Computed values

* (311) L12 Ru₃Nb surface, 7.0 Å thick film: DFT-HSE06 (remark: doubtful: it includes the strain energy of another functional's geometry) surface energy 2.9 J/m2
* (110) HgCd₃Se₄ surface (space group Pmn2₁, orthorhombic), 11.3 Å thick film: vdW-DF2 electron affinity 5.0 eV
* Mg₅SSe₄ (space group Immm, orthorhombic): DFT-r2SCAN formation energy -1.5 eV/atom
* (110) Ag₂SiAs₂ surface (space group I4̄2d, tetragonal), 9.6 Å thick film: DFT (LDA) ionization energy 5.2 eV
* LaCoIn5 (space group P4/mmm), Y substituting for La, 1 in 4: r²SCAN+rVV10 substitution energy 0.1 eV
* Cu₃KRb₂P₂ (space group R3̄m, rhombohedral): HSE12 calculated band gap 2.4 eV
* MgLiCsS₂ (space group C2/m, monoclinic), neutral vacancy on the Cs sublattice, 30-atom host supercell: DFT-r2SCAN net spin moment of the cell 1 μB, largest spin moment on one atom 0.111 μB
* YFrO₂ (space group P6₃/mmc, hexagonal), neutral interstitial O, 32-atom host supercell: DFT-HSE06 calculated widest gap near the Fermi level 1.995 eV, calculated gap between filled and empty levels 1.560 eV, net spin moment of the cell 2 μB, largest spin moment on one atom 1.056 μB
* MgSr₂PoO₆ (space group C2/m, monoclinic), substitutional Bi on the Po site, substitution level 1/4: vdW-DF2 (remark: doubtful: it includes the strain energy of another functional's geometry) substitution energy 0.8 eV
* NiRuSc₂ (space group P4/mmm, tetragonal), substitutional Au on the Ni site, substitution level 1/8: DFT-r2SCAN lattice constant a 3.216 Å, lattice constant c 6.262 Å, mean distance from the doped site to its 8 nearest neighbours 2.828 Å, change in volume per atom 1.543 %
* GaIn₃Se₃S, isolated sheet: DFT-r2SCAN electron affinity 4.3 eV
* (101̄0) TiTl₂LiCl₆ surface (space group P3̄m1, trigonal), 5.9 Å thick film: DFT-r2SCAN net magnetic moment 0.1 μB/atom
* CoRuSrO₆ (space group P312, trigonal), neutral interstitial O, 27-atom supercell, referenced to the pure elements: DFT-PBEsol formation energy 0.8 eV
* LSO (space group P2₁/c, monoclinic), substitutional Sn on the Si site, substitution level 1/4: DFT-HSE06 calculated widest gap near the Fermi level 4.966 eV, calculated gap between filled and empty levels 4.966 eV; vs expt.: undoped Lu2SiO5 (C2/c): optical gap 6.6 eV (8 K)
* hexagonal lanthanum oxysulfide: DFT-r2SCAN volume 20 Å³/atom; vs expt.: volume 19.70 Å³/atom (diffraction)
* Mn₂La₂BaO₇ (space group I4/mmm, tetragonal): r²SCAN+rVV10 density of states within about 0.4 eV of the Fermi level 0.086 states/eV per atom, spin polarisation near the Fermi level 99.66 %, largest spin moment on one atom 3.537 μB
* Al₃Y₉SO₂ (space group P3̄m1, trigonal): DFT-r2SCAN density of states within about 0.4 eV of the Fermi level 0.614 states/eV per atom, energy of mixing from Y3AlO and Y3AlS in the Pm-3m structure 9.356 meV/atom
* MnFe3PtPd (space group Pmm2), (110) surface, 4.3 Å film: vdW-DF work function 4.5 eV
* C15 ZrCr2 (space group Fd-3m), Y substituting for Zr, 1 in 8: DFT-r2SCAN (remark: doubtful: the average over energy may be far from the value at the Fermi level itself, and can even change the other way) density of states within about 0.4 eV of the Fermi level 0.892 states/eV per atom
* PtK₂Sb₂ (space group Cmcm, orthorhombic): DFT-HSE06 calculated smallest direct gap 1.132 eV
* anti-rutile dititanium nitride, neutral interstitial H atom, 24-site supercell, μ_Ti at the Ti-rich limit: revTPSS (remark: doubtful: it includes the strain energy of another functional's geometry) formation energy -0.5 eV
* lead hexafluorozirconate, (110) surface slab, ~9 Å thick, outermost F replaced by Cl: DFT (LDA) electron affinity 3.8 eV
* Al₄NiPt₃ (space group P4/mmm, tetragonal), substitutional Ag on the Pt site (14-fold site), substitution level 1/12: DFT-PBEsol density of states within about 0.4 eV of the Fermi level 0.357 states/eV per atom
* V₂UO₆ (space group P3̄1m, trigonal): DFT-PBEsol (remark: doubtful) density of states within about 0.4 eV of the Fermi level 0.746 states/eV per atom, spin polarisation near the Fermi level 86.17 %
* Cs3K2AuAs2 (space group R-3m), (11-20) surface, 14.9 Å film: DFT-HSE06 ionization energy 2.4 eV
* ZrCaN₂ (space group R3̄m, rhombohedral), neutral interstitial H atom, 28-atom supercell, referenced to the pure elements: vdW-DF2 (remark: doubtful: it includes the strain energy of another functional's geometry) formation energy 1.2 eV
* In4Al3PAs6 (space group R3m), Ti substituting for In (site 1 of 4), 1 in 12: DFT-HSE06 (remark: doubtful: it includes the strain energy of another functional's geometry) substitution energy -0.1 eV
* (010) AlGa₃N₂As₂ surface (space group Cm, monoclinic), 8.9 Å thick film: HISS+SOC calculated band gap 1.2 eV
* CuAu5 (space group P2/m): DFT-PBEsol density of states within about 0.4 eV of the Fermi level 0.299 states/eV per atom
* (010) NaSO₂Br surface (space group P2₁/m, monoclinic), 8.2 Å thick film: DFT-r2SCAN surface energy 0.1 J/m2
* (100) UAsTe surface (space group P4/nmm, tetragonal), 6.1 Å thick film: DFT-r2SCAN (remark: doubtful: the cell isn't fully relaxed) net magnetic moment 0.8 μB/atom
* SrCaPtAu (space group F-43m), (110) surface, 7.6 Å film: DFT-HSE06 (remark: doubtful: it includes the strain energy of another functional's geometry) surface energy 0.6 J/m2